When unstrained InSb (zincblende, F-43m) is measured, the bulk modulus is 47.4 GPa. DFT (PBEsol) gives cubic InSb (F-43m) (using the GaSb cell parameters) a bulk modulus B0 of 100 GPa.
PET-MAD-S 1.6 (machine-learned potential) predicts that tetragonal K₂Na₃I₅ (I4/mmm) has a bulk modulus B0 of 15 GPa.
In experiments on unstrained TaP (I41md), the bulk modulus is 225 GPa (synchrotron XRD in a diamond anvil cell). PET-MAD-S 1.6 (machine-learned potential) predicts that TaP (I41md) (on the lattice of TaAs) has a bulk modulus B0 of 158 GPa.
PET-OMAD-S (machine-learned potential) gives trigonal Ga₂AlSb₂As (P3m1) a bulk modulus B0 of 54 GPa.
PET-OMat-S (machine-learned potential) gives cubic ErYHgCd (F-43m) a bulk modulus B0 of 59 GPa.
PET-MAD-S 1.6 (machine-learned potential) gives TaWMo2As4 (Pmm2) a bulk modulus B0 of 179 GPa.
MACE-MPA-0 (machine-learned potential) predicts that tetragonal Ba₃ZnP₂Se (P4/mmm) has a bulk modulus B0 of 39 GPa.
PET-OMat-S (machine-learned potential) gives trigonal SbAlNAs (P3m1) a bulk modulus B0 of 65 GPa.